DFT results

Crystal & Space group & Functional & Remark & Formation energy from the elements [eV per atom] & expt. \\
\hline
MgCdSSe & Pmm2 & DFT (PBE) & - & -0.97 & - \\
Sn4SeTe3 & P4/mmm & MACE-MPA-0 (machine-learned potential) & - & -0.33 & - \\
zinc blende chromium monoantimonide & - & DFT-LDA & doubtful: it includes the strain energy of another functional's geometry & 0.93 & CrSb (P63/mmc): formation enthalpy -6 kJ/mol (give or take 0.028, at 298 K, by direct synthesis calorimetry) \\
Ni3Pt2 & I4/mmm & DFT (PBEsol) & doubtful: it includes the strain energy of another functional's geometry & 0.01 & - \\
NaLiGa8 & C2/m & DFT (PBEsol) & - & -0.14 & - \\
CSiO4 & I41md & SevenNet-l3i5 (machine-learned potential) & - & -1.82 & - \\
LaYO3 (lanthanum yttriate) & P3m1 & DFT (PBE) & - & -3.47 & - \\
VTiGeSi3 & C2 & DFT (PBE) & - & -0.42 & - \\
Mg2ZrSnO6 & Fm-3m & MACE-MPA-0 (machine-learned potential) & - & -2.13 & - \\
In4Te & P-421c & DFT (PBEsol) & - & 0.00 & - \\
ordered Si0.5Ge0.5 & Pm & r2SCAN meta-GGA & doubtful: it includes the strain energy of another functional's geometry & 0.02 & - \\
AlGaIn6As8 & Pm & DFT-LDA & doubtful: it includes the strain energy of another functional's geometry & -0.22 & - \\
Y2GeSiO7 & Cm & DFT (PBE) & doubtful: it includes the strain energy of another functional's geometry & -2.88 & - \\
GeSi5N8 & I-4 & PW91 & - & -0.95 & - \\
ThTi2O6 & C2/m & MACE-MPA-0 (machine-learned potential) & - & -3.50 & formation enthalpy -3095 kJ/mol, or -3.5642 eV/atom (monoclinic (thorutite), 298 K) \\
CrZrN2 & P4/mmm & PW91 & doubtful: it includes the strain energy of another functional's geometry & -1.07 & - \\